Simulation summary

r²SCAN predicts that RhCuTe4 [P2/m] (ε_[100] = -1.6%, uniaxial) has a lowest ω_opt(Γ) (< 0 if imaginary) of 61.97 cm-1. SevenNet-l3i5 (machine-learned potential) gives LaAuOSe [P4/nmm] a ΔHf of -1.83 eV atom⁻¹. HSE06+D3(BJ) gives Hf2PS2 [R-3m] a lowest ω_opt(Γ) (< 0 if imaginary) of 83.51 cm-1. LDA+SOC gives La2Cr4Si3GeC2 [I4mm] a total magnetic moment per atom of 0.05 μB per atom. r²SCAN predicts that SrLaO4 [Cm] (+0.75% biaxial strain parallel to (100)) (remark: without LO-TO splitting) has a maximum zone-center phonon frequency (no LO-TO splitting) of 1025 cm-1. GGA-PBEsol gives ordered La2P0.5Sb0.5Bi [P2/m] a ΔHf of -1.20 eV atom⁻¹. r2SCAN+D3(BJ)-ATM predicts that CuNbO3 [C2/m] (+3% biaxial strain parallel to (100)) (remark: doubtful) has a static dielectric constant ε0 of 17.8. mBEEF gives La2W4Pb3SiC2 [I4mm] a V/N of 19.2 Å³ per atom. GGA-PBEsol predicts that W2P3 [P-6m2] has a V/N of 15.4 Å³ per atom. PET-OMat-S (machine-learned potential) gives Ga2AlAsSb2 [P3m1] a lowest ω_opt(Γ) (< 0 if imaginary) of 41.82 cm-1. HSE gives Mn (elemental manganese) [Pm-3n] a V/N of 10.3 Å³ per atom. As measured, Mn (I-43m) has a volume of 12.20 Å³/atom (diffraction). OFR2 gives ordered Ru5Si0.5Ge0.5 [C2/m] (remark: doubtful: it includes the strain energy of another functional's geometry) a ΔHf of 0.06 eV atom⁻¹.